According to PBEsol, Ge6SeTe5 in Cm has a bulk modulus of 45 GPa. According to MACE-MPA-0 (machine-learned potential), orthorhombic W$_{2}$MoSi$_{6}$ in C222 (under biaxial strain of +1.6% in the (100) plane) has an energy relative to the unstrained cell of 13.12 meV/atom and a mean in-plane stress, positive in tension of 9.416 GPa. At the PBE level, tetragonal ordered Sn$_{0.25}$Si$_{0.25}$Ge$_{0.5}$ in I-42d (uniaxial [001] strain of -1%) (remark: doubtful: the gap is so narrow that the bands may be crossed or inverted) shows a calculated band gap of 0.1 eV. At the PBEsol level, tetragonal Mg$_{6}$N$_{2}$PSb in P4/mmm (remark: without LO-TO splitting) shows a highest zone-center phonon frequency of 563 cm-1. According to PBEsol, monoclinic CdCo$_{3}$O$_{4}$ in Pm (remark: not the ground state) has a density of states within about 0.2 eV of the Fermi level of 0.751 states/eV per atom, a spin polarisation near the Fermi level of -69.27 % and a largest spin moment on one atom of 2.508 μB. At the PBEsol level, rhombohedral Pb$_{3}$CdSSe$_{3}$ in R3m (under biaxial strain of -1% in the (0001) plane) (remark: doubtful) shows a mean electron effective mass of 0.20 m_e. At the r2SCAN level, hexagonal TaVC$_{2}$ in P-6 shows a density of states within about 0.4 eV of the Fermi level of 0.426 states/eV per atom. According to PBEsol, orthorhombic MgZn$_{2}$O$_{3}$ in Immm has a volume of 10 Å³/atom. According to CHGNet 0.3.0 (machine-learned potential), triclinic Zr$_{2}$N$_{2}$O in P1 (uniaxial [001] strain of -1.5%) has an energy relative to the unstrained cell of 0.894 meV/atom and a uniaxial stress, positive in tension of -1.500 GPa. At the PBE level, trigonal MgCd$_{2}$S$_{3}$ in P3m1 shows a static dielectric constant of 9. At the PBE level, trigonal Al$_{2}$GaNP$_{2}$ in P3m1 shows a formation energy of -0.4 eV/atom. At the SCAN level, Pb2SnTiO6 in P4mm (remark: doubtful: it includes the strain energy of another functional's geometry) shows an energy relative to the P4/mmm structure of -30.99 meV/atom. According to LDA, cubic Li$_{3}$Cd in Fm-3m (uniaxial [111] strain of +1.5%) has a calculated band gap of 0.0 eV. According to PET-OMat-S (machine-learned potential), tetragonal YBaCuMnO$_{5}$ in P4mm (remark: without LO-TO splitting) has a highest zone-center phonon frequency of 541 cm-1. At the PBE level, Ir2ZnB2 in I4/mmm (-2.4% biaxial strain in the (001) plane) shows a strain normal to the (001) plane of 2.943 %. According to PBEsol, monoclinic Ge$_{4}$Si$_{3}$C in Cm (under biaxial strain of -2.4% in the (001) plane) has a density of states within about 0.2 eV of the Fermi level of 0.129 states/eV per atom, an energy relative to the unstrained cell of 12.02 meV/atom and a mean in-plane stress, positive in tension of -4.280 GPa. According to PET-OMAD-S (machine-learned potential), VWN2 in Imm2 (-1% biaxial strain in the (010) plane) has an energy relative to the unstrained cell of 3.465 meV/atom and a mean in-plane stress, positive in tension of -6.229 GPa. At the PBEsol level, orthorhombic ZrTa$_{3}$Si$_{8}$ in Amm2 (remark: doubtful: it includes the strain energy of another functional's geometry) shows a formation energy of -0.4 eV/atom. At the PBE level, Ti4W2CN in P-3m1 shows a density of states within about 0.2 eV of the Fermi level of 0.887 states/eV per atom. According to BLYP+D3, trigonal B$_{3}$AsSb$_{2}$ in P3m1 has a formation energy of 0.3 eV/atom. Experiment gives unstrained Sr2Fe2OS2F2 (tetragonal layered oxychalcogenide, I4/mmm) a = 4.036, c = 17.991 Å (300 K, neutron powder diffraction). At the PBE level, Sr2Fe2OS2F2 in I4/mmm (+1% uniaxial strain along [100]) shows a lattice constant c of 18.21 Å, a density of 4.521 g/cm³, a mean distance to the nearest neighbour of 2.357 Å, a shortest distance from F to its first shell of neighbours of 2.485 Å, a longest distance from F to its first shell of neighbours of 2.500 Å and a mean transverse strain of -0.347 %. At the r2SCAN level, tetragonal GdRu$_{2}$Si$_{2}$ in I4/mmm shows a formation energy of -0.9 eV/atom. At the rev-vdW-DF2 level, hexagonal Pb$_{2}$SiC in P-6m2 shows a density of 6.881 g/cm³, a mean distance to the nearest neighbour of 2.466 Å, a lattice constant a of 4.271 Å, a lattice constant c of 6.943 Å and a mean distance from the Pb site to its 3 nearest neighbours of 2.466 Å. According to PBEsol, B2 RuNb in Pm-3m (remark: without LO-TO splitting) has a highest zone-center phonon frequency of 133 cm-1. At the r2SCAN level, TiCrCN in R3m (remark: not the ground state) shows a volume of 9 Å³/atom. According to PBE, monoclinic NbO$_{2}$ (niobium(IV) oxide) in C2/m (-4.5% axial strain along [001] at fixed cross-section) has a mean distance to the nearest neighbour of 1.927 Å, a shortest distance from O to its first shell of neighbours of 1.781 Å and a longest distance from O to its first shell of neighbours of 2.141 Å. According to r2SCAN, Mo2CuAl5 in P4/mmm has a density of states within about 0.2 eV of the Fermi level of 0.101 states/eV per atom. At the revTPSS level, HgPb in P-6m2 shows a density of states within about 0.2 eV of the Fermi level of 0.402 states/eV per atom. At the PET-OMat-S+D3(BJ) (machine-learned potential) level, orthorhombic GeSi$_{2}$O$_{6}$ in C222 (under biaxial strain of +2.4% in the (100) plane) shows a volume of 15 Å³/atom. At the rVV10 level, orthorhombic ordered HfTa$_{0.5}$Nb$_{0.5}$N$_{2}$ in Pmm2 shows a formation energy of -1.4 eV/atom. According to PBE, a 2D sheet of C (carbon) (+4.8% in-plane biaxial strain) has an energy relative to the unstrained cell of 136.4 meV/atom and a mean in-plane stress, positive in tension of 15.77 N/m. As measured, GaTe (C2/m) has a formation enthalpy of -78.8 kJ/mol, or -0.40835 eV/atom (298 K, calorimetry). At the PBE+D3(BJ) level, h-gallium monotelluride shows a formation energy of -0.3 eV/atom.